| Compound | Space group | Case | experimental value | Functional | Remark | Result |
|---|---|---|---|---|---|---|
| monoclinic NaHSe | Cc, No. 9 | - | - | r2SCAN meta-GGA | doubtful: it relaxed to a cell whose proportions differ from the given one's by over 8% | volume 24.8 Å³/atom |
| trigonal Nb2W2S7Se | P3m1, No. 156 | - | - | r²SCAN+rVV10 | - | density of states within about 0.4 eV of the Fermi level 0.359 states/eV per atom |
| triclinic C7H9NO2S | P1, No. 1 | at 2 GPa | - | HSE06+D3 | - | calculated smallest direct gap 5.005 eV |
| Mo | Im-3m | -2.25% biaxial strain in the (111) plane | - | spline MEAM (force field) | - | energy relative to the unstrained cell 19.42 meV/atom; mean in-plane stress, positive in tension -8.898 GPa |
| monoclinic Sc4AlSiNO8 | P2_1/c, No. 14 | - | - | DFT (PBEsol) | - | density 3.665 g/cm³; mean distance to the nearest neighbour 1.850 Å; lattice constant a 7.062 Å; lattice constant b 9.822 Å; lattice constant c 10.40 Å; β of the conventional cell 108.7 ° |
| tetragonal Ru2MoNiAl4 | P4mm, No. 99 | - | - | AM05 | - | density of states within about 0.2 eV of the Fermi level 0.689 states/eV per atom |
| tetragonal AgCu3Ga3 | I4mm, No. 107 | - | - | DFT (PBEsol) | without LO-TO splitting | highest zone-center phonon 229 cm-1 |
| rhombohedral Cu7S5SeTe | R3m, No. 160 | at 12 GPa | - | r2SCAN meta-GGA | - | change in volume -11.01 % |
| In2Al3P5 | R3m | +1% biaxial strain in the (0001) plane | - | DFT (PBEsol) | - | hole mass (harmonic mean over directions) 0.294 m_e; energy relative to the unstrained cell 2.214 meV/atom; mean in-plane stress, positive in tension 1.590 GPa |
| hexagonal TlHF2 | P6_3/mmc, No. 194 | - | - | DFT (PBEsol) | - | bulk modulus 24 GPa |
| Ba3In2Bi4 | C2/m | +1% uniaxial strain along [001] | - | r2SCAN meta-GGA | - | volume 39.3 Å³/atom |
| monoclinic BaCa3O12 | C2, No. 5 | - | - | HSE06 hybrid DFT | - | calculated band gap 4.57 eV |
| cubic AgCd | Pm-3m, No. 221 | +2.25% biaxial strain parallel to (001) | unstrained AgCd (Pm-3m): band gap = 0 eV (metallic, no gap) | r2SCAN meta-GGA | - | calculated band gap 0.00 eV |
| Ba2MnMoO6 | Fm-3m | - | - | r2SCAN meta-GGA | - | calculated band gap 0.26 eV |
| trigonal Ni2AgCuAl6 | P3m1, No. 156 | - | - | DFT (PBEsol) | - | formation energy -0.36 eV/atom |
| WMo2Pt2 | I4mm | - | - | AM05 | - | density of states within about 0.2 eV of the Fermi level 0.570 states/eV per atom |
| tetragonal Sr5Bi2OTe | P4/mmm, No. 123 | keeping the Sr5Bi2OSe lattice | - | HSE06 hybrid DFT | - | bulk modulus 45 GPa |
| TiAu2 | I4/mmm | -1.5% biaxial strain in the (110) plane | unstrained TiAu2 (I4/mmm): volume = 16.74 Å³/atom (diffraction) | SOGGA | - | volume 15.9 Å³/atom |
| cubic LaOH | F-43m, No. 216 | - | - | DFT (PBEsol) | - | formation energy -2.27 eV/atom |
| rhombohedral Tl6WO12 | R-3, No. 148 | - | - | HSE06 hybrid DFT | - | onset of strong absorption (10 per μm) 2.965 eV; reflectance at 589 nm 21.54 %; refractive index at 589 nm 2.726; extinction coefficient at 589 nm 0.116; refractive index at 193 nm 1.700; extinction coefficient at 193 nm 1.344 |
| InAl3As2P2 | P3m1 | - | - | r2SCAN meta-GGA | - | hole mass (harmonic mean over directions) 0.343 m_e |
| hexagonal Ir7Ge3Si | P-6m2, No. 187 | - | - | HSE06 hybrid DFT | - | calculated band gap 0.00 eV |
| monoclinic CuCoP2O7 | C2, No. 5 | - | - | r²SCAN0 | - | magnetic moment 0.36 μB/atom |
| tetragonal KNa2VSe4 | I-42m, No. 121 | - | - | HSE06 hybrid DFT | - | calculated smallest direct gap 1.921 eV; hole mass (harmonic mean over directions) 1.036 m_e |
| rhombohedral CdSnF6 | R-3, No. 148 | - | - | HSE06 hybrid DFT | - | calculated smallest direct gap 6.168 eV |
| trigonal Zr3TiC2Ga2 | P3m1, No. 156 | - | - | DFT (PBEsol) | - | bulk modulus 138 GPa |
| monoclinic Sc3AlN4 | P2/m, No. 10 | +1.5% (100) biaxial strain, out-of-plane dimension fixed | - | PET-OMAD-S (machine-learned potential) | - | energy relative to the unstrained cell 7.320 meV/atom; mean in-plane stress, positive in tension 7.182 GPa |
| Sc6Cu4AlIn | Pmmm | - | - | PET-OMat-S (machine-learned potential) | - | volume 18.5 Å³/atom |
| cubic YC12 | Fm-3m, No. 225 | - | - | DFT (PBEsol) | - | calculated band gap 0.00 eV |
| orthorhombic Hf2SnO | Fdd2, No. 43 | at 4 GPa | - | DFT (PBEsol) | - | volume 17.3 Å³/atom |
| orthorhombic V3Ga3Al2 | Pmmm, No. 47 | - | - | HSE06 hybrid DFT | - | calculated band gap 0.00 eV |
| LiSb3O4Br2 | Amm2 | -2% biaxial strain in the (100) plane | - | r²SCAN+D4+SOC | - | hole mass (harmonic mean over directions) 0.726 m_e; energy relative to the unstrained cell 6.487 meV/atom; mean in-plane stress, positive in tension -3.147 GPa |